First-principles data

Formula  Space group  System  experimental value  Functional  Remark  Result
Ca$_3$Mo$_2$O$_7$  Cc, no. 9  temperature: 300, mass of: Ca, mass: 87.6  -  Boltzmann equation in r2SCAN+U, with Ca's mass set to 87.6  without scattering by spins  lattice thermal conductivity along the b axis at room temperature (BTE, r2SCAN+U) with the atomic mass of one element modified 4.26 W/mK; κ$_L$ along c at room temperature (r2SCAN+U BTE, modified mass for one element) 4.73 W/mK
CaBi2Te4  R-3m  (0001) surface  -  r2SCAN  -  VBM depth below vacuum 5.8 eV
defect chalcopyrite cadmium aluminum selenide  -  -  -  phonons at Γ and the response to a field (r2SCAN+rVV10)  -  static dielectric constant used in AMSET 8.4; effective POP energy 29 meV
fluorite europium(II) fluoride  -  -  volume 16.23 Å³/atom (diffraction)  r2SCAN  -  average volume per atom 16 Å³/atom
Ag2ZnSiS4  Pc  -  -  r2SCAN's bands fitted to HSE06's (with spin-orbit coupling)  -  E$_{CBM}$ − E$_{VBM}$ of the bands used (HSE06+SOC) 2.95 eV
filled beta-Mn-type Mo$_3$Pd$_2$N  -  (310) surface  -  r2SCAN  -  vacuum work function 4.5 eV
CuNiMnO$_4$  Imma, no. 74  -  -  r2SCAN+U  without scattering by electrons or spins  κ$_{ph}$,a (300 K, r2SCAN+U BTE) 5.11 W/mK; r2SCAN+U phonon thermal conductivity in the b direction at room temperature from the Boltzmann transport equation 9.48 W/mK; c-axis lattice thermal conductivity at room temperature from the Boltzmann transport equation with r2SCAN+U 6.26 W/mK; maximum directional κ$_L$ at room temperature from the r2SCAN+U phonon Boltzmann transport equation 9.48 W/mK; average lattice thermal conductivity of the isotopically pure crystal at room temperature (BTE, r2SCAN+U) 6.99 W/mK
scandium oxyorthosilicate  P2$_1$/c, no. 14  -  -  r2SCAN  -  average volume per atom 11 Å³/atom
KHoO2  R-3m  -  -  r2SCANh  -  ion-clamped dielectric constant 3.24; lowest zone-center optical phonon frequency 103 1/cm; top of the phonon spectrum at Γ with the LO–TO correction applied 534 1/cm
CuMnO$_2$  C2/m, no. 12  -  -  r2SCAN  -  lowest zone-center optical phonon frequency 124 1/cm
Cd$_2$MnTe$_3$  P3m1, no. 156  -  -  HSE06  -  computed band-gap energy 2.0 eV
Ba3SeO6  R-3  -  -  r2SCANh  without LO-TO splitting  highest optical phonon frequency at Γ 721 1/cm
Ca$_2$SBr$_2$  P$\bar{3}$m1, no. 164  -  -  Boltzmann equation in r2SCAN+rVV10  -  wave-like tunneling fraction of the lattice thermal conductivity at room temperature from the Boltzmann transport equation with r2SCAN 2.60 %; ratio of κ$_L$ in the most conductive direction to that in the least conductive at room temperature (Boltzmann transport, r²SCAN) 6.43; lowest principal lattice thermal conductivity at room temperature from the phonon Boltzmann equation with r2SCAN force constants 0.94 W/mK; mean relative phonon linewidth at room temperature (BTE, r2SCAN) 1.67 %; average κ$_{lat}$ (r2SCAN+vdW, 300 K) 4.34 W/mK
Mg$_2$InPN$_4$  Pmn2$_1$, no. 31  -  -  strained cells' levels (r2SCAN, without spin-orbit coupling)  -  deformation potential constant for holes 2.8 eV
Sr$_2$Ga$_2$O$_5$  Pbca, no. 61  -  -  Boltzmann equation in r2SCAN  -  wave-like tunneling fraction of the lattice thermal conductivity at room temperature from the Boltzmann transport equation with r2SCAN 24.04 %; mean fractional phonon linewidth ⟨Γ/ω⟩ at room temperature from r²SCAN 3.1 %
γ-calcium sulfate  P6$_2$22, no. 180  -  -  HSE06  -  computed direct band gap 7.60 eV
Ti$_3$GeO$_8$  Cmmm, no. 65  -  -  DD-r2SCANH with spin-orbit coupling  -  computed band-gap energy 3.4 eV
Sr$_2$Ge$_3$O$_8$  C2/m, no. 12  -  -  r2SCANh  -  formation energy from the elements -2.3 eV atom⁻¹
palladium ditelluride  P$\bar{3}$m1, no. 164  -  plasma energy 4.5 eV (in the basal plane, 10 K, infrared reflectivity)  r2SCAN  -  phonon-limited resistivity at room temperature along the most conductive direction (r2SCAN) 22.05 uOhm cm; r2SCAN electrical resistivity anisotropy ratio (max/min) 1.20; r2SCAN electron-phonon resistivity at 77 K in the Ziman approximation 4.82 uOhm cm; temperature coefficient of resistivity (TCR) due to electron-phonon scattering at room temperature, calculated with r2SCAN 0.345 % per K; τ$_{Drude}$ (300 K, r2SCAN) 7.3 fs; r2SCAN plasma frequency 5.35 eV
Y$_2$Co$_3$Ru  R$\bar{3}$m, no. 166  -  -  r2SCAN  -  average volume per atom 16 Å³/atom
CuGa$_5$Te$_8$  P$\bar{4}$2m, no. 111  -  -  r2SCAN+rVV10  -  formation energy from the elements -0.4 eV atom⁻¹
CdI2-type silicon disulfide  -  -  -  strained cells' levels (r2SCAN, without spin-orbit coupling)  -  conduction-band deformation potential 3.5 eV
Sc$_2$AsS  R$\bar{3}$m, no. 166  -  -  r2SCAN with the coupling to phonons  -  Sommerfeld constant from r2SCAN with any spin-orbit coupling correction included 4.59 mJ/(mol K²)
sodium monophosphide  P2$_1$2$_1$2$_1$, no. 19  -  -  r2SCAN  -  bulk modulus B 30 GPa